DFT results

* Hf2GeO6 (P-3m1), on the lattice of Hf2ZrO6: DFT-PBEsol calculated band gap 1.73 eV
* MnFePtCo (P4mm): DFT-PBEsol (remark: doubtful) crystallographic density Dx 12.22 g cm⁻³, average distance from each atom to its closest neighbor 2.481 Å, a-axis lattice constant 2.736 Å, lattice parameter c 6.622 Å, mean Co-site bond distance (CN = 14) 2.647 Å
* GaSbP2 (Ima2): DFT-PBEsol formation enthalpy -0.05 eV atom⁻¹
* InAlTe3 (R-3): DFT-PBEsol (remark: doubtful) D(E) averaged from about 0.2 eV below to about 0.2 eV above EF 0.022 states/eV per atom
* ordered In0.5Al0.5ScO3 (R3): PET-OMAD-S (machine-learned potential) average volume per atom 11.0 Å3/atom
* Ni2Cu3Al (Pm), -1.2% biaxial strain in the (001) plane: DFT-PBE magnetic moment 0.09 μB/atom
* ordered In0.25Ga0.75Se0.25S0.75 (P3m1), -0.8% (0001) biaxial strain: PBE+D3(BJ) a-axis lattice constant 3.669 Å, lattice parameter c 15.84 Å, crystallographic density Dx 4.486 g cm⁻³, average distance from each atom to its closest neighbor 2.417 Å, shortest S–X distance (X in the first shell) 2.362 Å, longest S–X distance (X = first-shell neighbor) 2.490 Å
* Cd2SnSe3 (P-3m1): DFT-PBEsol (remark: without LO-TO splitting) highest phonon wavenumber at q = 0 (without LO–TO splitting) 172 1/cm
* CuAlSn2O6 (R3): DFT (LDA) (remark: doubtful) D(E) averaged from about 0.2 eV below to about 0.2 eV above EF 0.153 states/eV per atom
* rutile tin dioxide: DFT-PBEsol average volume per atom 12.2 Å3/atom [measured: volume 11.97 Å³/atom (diffraction)]
* Li2TaNbO6 (R3): DFT-PBE crystallographic density Dx 5.873 g cm⁻³, average distance from each atom to its closest neighbor 1.940 Å, a-axis lattice constant 5.189 Å, lattice parameter c 13.96 Å, mean Li-site bond distance (CN = 6) 2.180 Å
* BiCuSeO (P4/nmm), uniaxial [100] strain of +0.8%: DFT-PBE average volume per atom 17.7 Å3/atom